Formula & Functional & Result & observed \\
\hline
half-Heusler niobium iron antimonide & HSE06 & calculated smallest valence-to-conduction band separation at the same k-point 2.12 eV; calculated band gap including spin-orbit coupling 1.25 eV & band gap 0.51 eV (at an unstated temperature, from high-temperature transport measurements) \\
rocksalt gallium nitride & HSE06 & calculated smallest valence-to-conduction band separation at the same k-point 4.14 eV & GaN (hexagonal, P63mc): band gap 3.5 eV (0 K) \\